First-principles data

With HSE06, we obtain for orthorhombic BeSeTeZn (Pmm2) a calculated bandgap energy of 2.29 eV.
With TASK, we obtain for triclinic C₄H₆N₂O₄ (P1̄) (at 2 GPa) (remark: doubtful) a hole eff. mass (directional harmonic avg.) of 3.111 m_0.
Calculations on cubic Co₂GeMn (Fm3̄m) (+2% biaxial strain in the (111) plane) with PBEsol yield a mean density of states in a window of roughly ±0.2 eV centred on EF of 0.333 states/eV per atom, a ⟨vF⟩ of 4.900 10⁵ m/s, a degree of spin polarisation around EF of 95.92 %, a max. atomic spin moment ms of 3.010 μB, a strain energy of 12.52 meV atom⁻¹ and an average in-plane stress (tensile positive) of 8.558 GPa. As measured, unstrained Co2GeMn (Fm-3m) has an ordered moment of 3.25 μB (for Mn, XMCD).
With vdW-DF2, we obtain for monoclinic Cd₂HgMg₃Te₆ (Cm) (+3% uniaxial strain along [100], other dimensions held) a calculated minimum direct band gap of 0.716 eV.
Calculations on trigonal BaFeO₈S₂ (P3̄m1) with r2SCAN0 yield a calculated bandgap energy of 5.20 eV.
Calculations on tetragonal Cd₃HgS₃Se (P4/mmm) with HSE06 (remark: doubtful: it includes the strain energy of another functional's geometry) yield an enthalpy of formation of -0.44 eV/atom.
Calculations on rhombohedral CaO₆Pb₂Ru (R3) (R3 order with 71% unlike pairs) with PBEsol yield a V/N of 14.1 Å³ per atom.
With r²SCAN, we obtain for tetragonal Co₄FeSnZn₂ (P4/mmm) a mean density of states in a window of roughly ±0.2 eV centred on EF of 0.812 states/eV per atom, a degree of spin polarisation around EF of -53.21 % and a max. atomic spin moment ms of 3.022 μB.